First-principles data

formula & symmetry & case & method & remark & result & experimental value \\
\hline
Zn2SiS4 & I-4, No. 82 & temperature: 300 & Boltzmann equation in the hybrid HSE06 & - & directionally averaged HSE06 κ_L at room temperature 10.7 W/mK; lowest directional lattice thermal conductivity at room temperature from the Boltzmann transport equation with HSE06 10.43 W/mK; ratio of maximum to minimum directional lattice thermal conductivity at room temperature from the Boltzmann transport equation with HSE06 1.04; mean ratio of phonon linewidth to phonon frequency at room temperature from the Boltzmann equation with HSE06 force constants 1.14 %; relative coherence contribution to the lattice thermal conductivity at room temperature (BTE, HSE06) 0.75 % & - \\
Ca4NaB3N6 & Im-3m, No. 229 & - & r2SCAN meta-GGA & - & magnetization M 0.00 Bohr magnetons per atom & - \\
B2 ScRh & Pm-3m & - & phonons alone in r2SCAN, at 300 K & - & electronic mean free path ℓ at room temperature calculated with r²SCAN 51.0 nm & - \\
InZnAgTe3 & Cm, No. 8 & - & HSE06 hybrid DFT & - & lattice thermal conductivity along the most conductive direction at room temperature from the Boltzmann transport equation with HSE06 3.28 W/mK & - \\
c-hafnium dioxide & - & - & r2SCAN+rVV10 & - & atomic volume 10.7 A^3/atom & volume 11.15 Å³/atom (diffraction) \\
GaBe2CuSe4 & I-42m, No. 121 & - & DD-r2SCANH with spin-orbit coupling & - & DD-r²SCANH direct–fundamental gap difference E_g,dir − E_g 0.16 eV & - \\
Ir3Ge7 & Im-3m & - & r2SCAN, Reuss's bound at 300 K & - & r2SCAN-calculated K_Reuss at room temperature 154.4 GPa & - \\
InPd2O4 & I4_1/a, No. 88 & - & Boltzmann equation in r2SCAN & without scattering by electrons; metallic, and in good metals electrons carry most of the heat; the lattice part leaves out scattering by electrons, so may be too high & max-to-min anisotropy ratio of the phonon thermal conductivity at room temperature from r²SCAN BTE calculations 1.56; smallest eigenvalue of the κ_L tensor at room temperature (r2SCAN-BTE) 4.82 W/mK; direction-averaged lattice contribution to the thermal conductivity at room temperature from Boltzmann transport theory at the r2SCAN level 6.60 W/mK; r2SCAN orientationally averaged lattice thermal conductivity κ_lat for 20 nm grains at room temperature 3.22 W/mK & - \\
Cd4ZnSe5 & R3m & - & strained cells' levels (r2SCAN, without spin-orbit coupling) & - & valence-band deformation potential 2.0 eV & - \\
SrSbBr & P2_1/m, No. 11 & - & HSE06 hybrid DFT & without spin-orbit coupling & calculated electronic band gap 0.00 eV & - \\
Ga7PdCa2 & P-4m2, No. 115 & gap: HSE06 & Meep, on r2SCAN & - & mask ΔBF between two pitches 15.1 nm; contrast of the reticle's dense line/space pattern 92.4 % & - \\
ZnTeO4 & P2/c, No. 13 & - & r2SCAN+rVV10 & - & shear modulus 70 GPa; E-modulus 183 GPa & - \\
Rh2O3(II)-type aluminium oxide & - & - & r2SCAN+rVV10 & - & shear modulus 167 GPa; E-modulus 412 GPa & Al2O3 (phase not stated): shear modulus 162 GPa (ceramic, high purity), Young's modulus 370 GPa (>99.8% purity) \\
Zn2SiTe4 & I-4, No. 82 & - & DD-RSH-CAM with spin-orbit coupling & - & calculated DD-RSH-CAM E_g(min. direct) − E_g(fundamental) 0.14 eV & - \\
Sc5Se6 & C2/m, No. 12 & - & r2SCAN meta-GGA & - & electrical resistivity of a square nanowire 8 nm wide at room temperature (r2SCAN, with any SOC correction) 42.6 μΩ-cm; electron transport relaxation time τ_tr at room temperature (Drude model, r2SCAN, incl. any SOC correction) 9.1 fs; phonon-limited resistivity at 77 K from the Ziman formula (r2SCAN, including any spin-orbit correction) 5.25 μΩ-cm; plasma energy ħω_p calculated with r2SCAN, including any SOC shift 3.80 eV; temperature coefficient of the phonon-limited resistivity at room temperature (r2SCAN, with any spin-orbit correction) 0.367 % per K; maximum-to-minimum directional resistivity ratio from r2SCAN with any spin-orbit coupling correction 1.79 & - \\
Cd4ZnTe5 & R3m & - & HSE06 hybrid DFT & - & a-axis lattice thermal conductivity at room temperature (BTE, HSE06) 4.66 W/mK; BTE-calculated LTC along the b axis at room temperature using HSE06 4.66 W/mK; HSE06 κ_ph(300 K) along the crystallographic c axis from the Peierls–Boltzmann equation 4.48 W/mK; phonon mean free path at 50% cumulative lattice thermal conductivity at room temperature (BTE, HSE06) 129.2 nm; orientation-averaged phonon thermal conductivity at room temperature excluding phonon-isotope scattering (BTE with the HSE06 hybrid functional) 4.66 W/mK; relative contribution of four-phonon processes to the scattering of heat-carrying modes at room temperature, from the Boltzmann transport equation with HSE06 20.0 % & - \\
trirutile nickel(II) antimonate & - & (100) surface plane & r2SCAN meta-GGA & - & surface energy γ 1.48 J/m² & - \\
AuPt & P4/mmm, No. 123 & - & r2SCAN meta-GGA & - & formation energy per atom 0.08 eV atom⁻¹ & - \\
LaCu2In2 & C2/m & - & GGA-PBEsol & - & formation energy per atom -0.32 eV atom⁻¹ & - \\
Sr3CaN2Cl2 & Cm & - & r2SCAN meta-GGA & - & ε_inf 4.29; frequency of the lowest-lying optic mode at the zone centre 97 cm-1; maximum zone-center phonon frequency with LO-TO splitting 470 cm-1; average frequency ω_avg of the polar lattice vibrations 164 cm-1 & - \\
Al17O21N3 & P1, No. 1 & - & a calculation of effective masses (r2SCAN on HSE06's structure, without spin-orbit coupling) & - & electron density-of-states effective mass 0.39 m_e; hole density-of-states effective mass 11.26 m_e; average hole effective mass 9.61 m_e; smallest splitting between the lowest and next conduction bands near the conduction band minimum 1.58 eV; electron effective mass in the lightest direction 0.39 m_e; maximum directional electron effective mass 0.41 m_e & - \\
AgMg2AlTe4 & I-42m & - & DD-RSH-CAM with spin-orbit coupling & - & calculated electronic band gap 2.95 eV & - \\
β-indium(II) selenide & P6_3/mmc, No. 194 & - & HSE06 hybrid DFT & - & calculated smallest direct gap 1.11 eV; calculated band gap with SOC 1.08 eV & band gap 1.34 eV (as the energy of the lowest free exciton, at 17 K, by optical absorption, on a single crystal), band gap 1.34 eV (single crystal, 17 K, optical absorption edge) \\
Ca7Ge3N2 & Cmmm, No. 65 & - & Meep, on r2SCAN & - & contrast of the reticle's dense line/space pattern 94.5 %; mask ΔBF between two pitches 14.6 nm & - \\